PBE predicts that Ti2RuAl5 (P4/mmm) has a density of states within about 0.2 eV of the Fermi energy of 0.844 states/eV per atom.
LDA gives tetragonal MoCo₂Al (P4/mmm) a density of states within about 0.2 eV of the Fermi energy of 0.450 states/eV per atom and a mean magnitude of the group velocity on the Fermi surface of 4.029 10⁵ m/s.
PBEsol predicts that CdPb2S2Se (I4/mmm) has a density of states within about 0.2 eV of the Fermi energy of 0.029 states/eV per atom.
LDA gives cubic HfPd₂Li (Fm3̄m) a density of states within about 0.2 eV of the Fermi energy of 0.590 states/eV per atom and a mean magnitude of the group velocity on the Fermi surface of 6.005 10⁵ m/s.
PBEsol predicts that D022 NbAl3 (I4/mmm) has a density of states within about 0.2 eV of the Fermi energy of 0.133 states/eV per atom, a product of resistivity and electron mean free path, averaged over directions of 74.04 10⁻¹⁶ Ω m² and a ρλ perpendicular to the c-axis of 78.92 10⁻¹⁶ Ω m².
LDA predicts that B2 YZn has a density of states within about 0.2 eV of the Fermi energy of 1.179 states/eV per atom and a mean magnitude of the group velocity on the Fermi surface of 2.745 10⁵ m/s.
PBE predicts that ThCr2Si2-type BaPd₂As₂ has a density of states within about 0.2 eV of the Fermi energy of 0.447 states/eV per atom.
WC gives trigonal AuCuAl₂ (P3m1) (remark: doubtful) a density of states within about 0.2 eV of the Fermi energy of 0.272 states/eV per atom.
PBE gives hexagonal IrPt (P6̄m2) a density of states within about 0.2 eV of the Fermi energy of 1.675 states/eV per atom and a mean magnitude of the group velocity on the Fermi surface of 3.380 10⁵ m/s.
WC predicts that rhombohedral MoTiC₂ (R3̄m) has a density of states within about 0.2 eV of the Fermi energy of 0.336 states/eV per atom and a mean magnitude of the group velocity on the Fermi surface of 5.222 10⁵ m/s.
RPBE gives epsilon-HfH2 (I4/mmm) (+0.8% biaxial strain in the (001) plane) a density of states within about 0.2 eV of the Fermi energy of 0.177 states/eV per atom, a mean magnitude of the group velocity on the Fermi surface of 4.850 10⁵ m/s, a strain energy of 0.368 meV per atom and a mean in-plane stress σ∥ (positive = tensile) of 1.366 GPa.
r²SCAN predicts that AlB2-type HfB₂ (P6/mmm) (-1.6% uniaxial strain parallel to [0001]) has a density of states within about 0.2 eV of the Fermi energy of 0.100 states/eV per atom, a directionally averaged bare plasma frequency of 4.794 eV, a ħω_p,ab of 4.901 eV, a c-axis Drude plasma frequency of 4.572 eV, a product of resistivity and electron mean free path, averaged over directions of 22.13 10⁻¹⁶ Ω m² and a ρλ perpendicular to the c-axis of 21.03 10⁻¹⁶ Ω m².
PBE predicts that trigonal TiMoN (P3m1) has a density of states within about 0.2 eV of the Fermi energy of 0.432 states/eV per atom and a mean magnitude of the group velocity on the Fermi surface of 4.720 10⁵ m/s.
r²SCAN gives WC-type NbN (P6̄m2) (+2% uniaxial strain parallel to [112̄0]) a density of states within about 0.2 eV of the Fermi energy of 0.080 states/eV per atom, a strain energy of 6.592 meV per atom and an axial stress under uniaxial loading (tensile positive) of 9.729 GPa.
Experimentally, unstrained Pd (Fm-3m) has a plasma energy of 6.5 eV (crystalline, Drude range up to 0.16 eV, damping 0.16 eV, optical), a plasma energy of 5.46 eV (Drude fit by eye to infrared optical constants) and a plasma energy of 5.67 eV (from infrared Drude fit, optical). WC gives Pd (Fm-3m) (+1.5% biaxial strain in the (001) plane) a density of states within about 0.2 eV of the Fermi energy of 2.141 states/eV per atom, a mean magnitude of the group velocity on the Fermi surface of 2.948 10⁵ m/s, a directionally averaged bare plasma frequency of 7.360 eV, a ħω_p,ab of 7.366 eV, a c-axis Drude plasma frequency of 7.348 eV and a product of resistivity and electron mean free path, averaged over directions of 4.128 10⁻¹⁶ Ω m².
LDA predicts that Heusler HfPd₂Al (Fm3̄m) has a density of states within about 0.2 eV of the Fermi energy of 0.582 states/eV per atom and a mean magnitude of the group velocity on the Fermi surface of 4.646 10⁵ m/s.
PBE predicts that alpha-Sn has a density of states within about 0.2 eV of the Fermi energy of 0.080 states/eV per atom.
r²SCAN predicts that hcp Hf (P63/mmc) has a density of states within about 0.2 eV of the Fermi energy of 0.670 states/eV per atom, a mean magnitude of the group velocity on the Fermi surface of 4.255 10⁵ m/s, a directionally averaged bare plasma frequency of 4.285 eV, a ħω_p,ab of 4.215 eV, a c-axis Drude plasma frequency of 4.423 eV and a product of resistivity and electron mean free path, averaged over directions of 14.05 10⁻¹⁶ Ω m².
PBEsol gives tetragonal Hf₂ZrTaN₄ (I4̄m2) a density of states within about 0.2 eV of the Fermi energy of 0.349 states/eV per atom, a polycrystalline shear modulus in the Voigt-Reuss-Hill approximation of 163.5 GPa, an aggregate Young's modulus Y (VRH) of 414.7 GPa, a c11 of 665.9 GPa, a c12 of 115.8 GPa and a c13 of 112.8 GPa.
r²SCAN predicts that B2 MgAg (biaxial ε∥ = +1.6%, (110) plane) has a density of states within about 0.2 eV of the Fermi energy of 0.271 states/eV per atom, a mean magnitude of the group velocity on the Fermi surface of 13.23 10⁵ m/s, a directionally averaged bare plasma frequency of 8.561 eV, a product of resistivity and electron mean free path, averaged over directions of 9.359 10⁻¹⁶ Ω m² and a mean in-plane stress σ∥ (positive = tensile) of 2.052 GPa.
LDA predicts that TiNi2Sn (Fm-3m) has a density of states within about 0.2 eV of the Fermi energy of 0.628 states/eV per atom and a mean magnitude of the group velocity on the Fermi surface of 3.133 10⁵ m/s.
PBE gives tetragonal NaAlGa (P4/nmm) a density of states within about 0.2 eV of the Fermi energy of 0.381 states/eV per atom.
WC gives tetragonal YTiSn (P4/nmm) (in the YTiGe lattice) a density of states within about 0.2 eV of the Fermi energy of 1.081 states/eV per atom.
r²SCAN gives Pt5GaP (P4/mmm) a density of states within about 0.2 eV of the Fermi energy of 0.142 states/eV per atom.
PBEsol gives L10 PtZn (at a pressure of 5 GPa) a density of states within about 0.2 eV of the Fermi energy of 0.212 states/eV per atom, a mean magnitude of the group velocity on the Fermi surface of 11.55 10⁵ m/s, a polycrystalline shear modulus in the Voigt-Reuss-Hill approximation of 81.35 GPa, an aggregate Young's modulus Y (VRH) of 218.3 GPa, a c11 of 373.4 GPa and a c12 of 132.0 GPa.
PBEsol predicts that tetragonal TiTa₂Ru₃ (P4/mmm) has a density of states within about 0.2 eV of the Fermi energy of 0.873 states/eV per atom, a polycrystalline shear modulus in the Voigt-Reuss-Hill approximation of 90.45 GPa, an aggregate Young's modulus Y (VRH) of 243.1 GPa, a c11 of 403.6 GPa, a c12 of 168.0 GPa and a c13 of 210.9 GPa.
r²SCAN predicts that Ge2SiC (P-4m2) (-3% uniaxial strain along [001]) has a density of states within about 0.2 eV of the Fermi energy of 0.038 states/eV per atom, a strain energy of 8.576 meV per atom and an axial stress under uniaxial loading (tensile positive) of -5.387 GPa.
PBEsol gives AlB2-type NbB2 (P6/mmm) (+0.5% uniaxial strain along [0001]) a density of states within about 0.2 eV of the Fermi energy of 0.336 states/eV per atom, a mean magnitude of the group velocity on the Fermi surface of 8.277 10⁵ m/s, a directionally averaged bare plasma frequency of 8.525 eV, a ħω_p,ab of 8.487 eV, a c-axis Drude plasma frequency of 8.600 eV and a product of resistivity and electron mean free path, averaged over directions of 6.027 10⁻¹⁶ Ω m².
In the lab, LaH2 (Fm-3m) shows a plasma energy of 3.88 eV (film, ellipsometry). PBE predicts that cubic LaH₂ has a density of states within about 0.2 eV of the Fermi energy of 0.324 states/eV per atom, a mean magnitude of the group velocity on the Fermi surface of 5.014 10⁵ m/s, a directionally averaged bare plasma frequency of 3.921 eV and a product of resistivity and electron mean free path, averaged over directions of 17.25 10⁻¹⁶ Ω m².
BLYP gives CdO (Fm-3m) (at 4 GPa) a density of states within about 0.2 eV of the Fermi energy of 0.038 states/eV per atom.
r2SCAN+D3(BJ) gives hexagonal Au₂CuIn (P6̄m2) a density of states within about 0.2 eV of the Fermi energy of 0.241 states/eV per atom.
LDA predicts that trigonal Pt₂Al₃ (P3̄m1) (+0.5% uniaxial strain parallel to [0001]) has a density of states within about 0.2 eV of the Fermi energy of 0.172 states/eV per atom.